Computed values

LDA (VWN) predicts that the vanadium tantalum germanide VTaGe$_4$ (C2/m, #12) (at 10 GPa) has a calculated energy band gap of 0.00 eV.
DFT-PBEsol predicts that KNaBa2Br6 (R3) (-0.75% biaxial strain in the (0001) plane) has a calculated energy band gap of 4.55 eV.
DFT-PBEsol predicts that Ge$_8$S$_3$SeTe$_4$ (R$\bar{3}$m, #166) (remark: doubtful: the gap is so narrow that the bands may be crossed or inverted) has a calculated energy band gap of 0.02 eV.
DFT (LDA) predicts that ZrTi$_2$S$_3$Se$_3$ (P3m1, #156) (on the lattice of ZrSn2S3Se3) (remark: doubtful: the gap is so narrow that the bands may be crossed or inverted) has a calculated energy band gap of 0.05 eV.
DFT-HSE06 predicts that Y$_6$Cu$_2$AlIn$_3$ intermetallic (I4mm, #107) has a calculated energy band gap of 0.00 eV.
SCAN predicts that Al$_5$N$_4$P (I$\bar{4}$m2, #119) has a calculated energy band gap of 0.00 eV.
DFT (LDA) gives Cu6SnWSe4S4 (Imm2) (+1.6% biaxial strain in the (010) plane) (remark: doubtful: the gap is so narrow that the bands may be crossed or inverted) a calculated energy band gap of 0.14 eV.
HSE12 gives MgMnPt$_2$ intermetallic (Pmmm, #47) (at 3 GPa) a calculated energy band gap of 0.00 eV.
HISS gives the strontium hafnium nickel arsenide SrHfNiAs$_2$ (I$\bar{4}$m2, #119) a calculated energy band gap of 0.76 eV.
PBEsol+DMFT predicts that the lanthanum nickel germanide LaNi$_2$Ge$_2$ (I4/mmm, #139) has a calculated energy band gap of 0.00 eV. As measured, it has a band gap of 0 eV (a metal, no gap).
DD-RSH-CAM gives MgNaAgSnS$_4$ (I$\bar{4}$, #82) a calculated energy band gap of 3.33 eV.
HISS gives LiLa2CuO2S2 (P-4m2) (+0.8% biaxial strain in the (100) plane) a calculated energy band gap of 3.76 eV.